Simulation summary

spinel CdCr<sub>2</sub>S<sub>4</sub> (Fd-3m) / r²SCAN / hole effective mass m<sub>h</sub>* harmonically averaged over directions 4.415 m₀ / maximum local spin moment 2.806 μ_B [experiment: ordered moment = 3 μB (normal cubic spinel, single crystal, for Cr, 2 K, SQUID magnetometry)]
orthorhombic Ba<sub>2</sub>Nb<sub>2</sub>O<sub>7</sub> (Cmc2<sub>1</sub>) / GGA-PBEsol (remark: doubtful) / hole effective mass m<sub>h</sub>* harmonically averaged over directions 2.634 m₀
orthorhombic Ba<sub>2</sub>YInSe<sub>5</sub> (Cmc2<sub>1</sub>), +1% biaxial strain in the (001) plane / DFT-LDA / hole effective mass m<sub>h</sub>* harmonically averaged over directions 0.507 m₀
Cd2Zn3Se4Te (Imm2), +3% biaxial strain in the (001) plane / DFT-LDA (remark: doubtful: the gap is so narrow that the bands may be inverted) / hole effective mass m<sub>h</sub>* harmonically averaged over directions 0.095 m₀
rhombohedral ScAlO<sub>3</sub> (R3) / DFT-LDA (remark: doubtful) / hole effective mass m<sub>h</sub>* harmonically averaged over directions 1.340 m₀
monoclinic ScCu<sub>2</sub>InO<sub>4</sub> (C2/m), -3% biaxial strain in the (001) plane / GLLB-SC (remark: doubtful) / hole effective mass m<sub>h</sub>* harmonically averaged over directions 2.584 m₀
orthorhombic KAlZr<sub>2</sub>O<sub>6</sub> (Amm2) / GGA-PBEsol (remark: doubtful) / hole effective mass m<sub>h</sub>* harmonically averaged over directions 2.406 m₀
orthorhombic Ge<sub>2</sub>Si (Imma), +0.75% shear strain between [001] and [100] / rev-vdW-DF2 / hole effective mass m<sub>h</sub>* harmonically averaged over directions 0.081 m₀ / elastic strain energy 0.248 meV atom⁻¹ / shearing stress (τ) 0.466 GPa
KLaTi2O6 (P4/mmm) / DFT-LDA (remark: doubtful) / hole effective mass m<sub>h</sub>* harmonically averaged over directions 1.157 m₀
triclinic Na<sub>4</sub>TeO<sub>5</sub> (P-1) / GGA-PBE (remark: doubtful) / hole effective mass m<sub>h</sub>* harmonically averaged over directions 7.833 m₀
tetragonal WSO<sub>6</sub> (P4mm) / DFT-LDA (remark: doubtful) / hole effective mass m<sub>h</sub>* harmonically averaged over directions 1.492 m₀
Al4P3As (R3m) / GGA-PBEsol / hole effective mass m<sub>h</sub>* harmonically averaged over directions 0.327 m₀